First-principles data

WMo (space group Cmme), biaxially strained by +2% in the (100) plane; CHGNet 0.3.0 (machine-learned potential); volume: 16.3 Å³ per atom
InAl₂As₂Sb (space group Cm); MACE-MPA-0+D3(BJ) (machine-learned potential); volume: 26.3 Å³ per atom
Nb₄SiCN₂ (space group C2/m), biaxially strained by +1.5% in the (001) plane; SevenNet-0 (machine-learned potential); volume: 13.5 Å³ per atom
AuCu3-type ScIn₃ (space group Pm3̄m), biaxially strained by -1.5% in the (111) plane; DFT (r2SCAN); volume: 22.3 Å³ per atom [experiment: unstrained ScIn3 (Pm-3m): volume = 22.18 Å³/atom (diffraction)]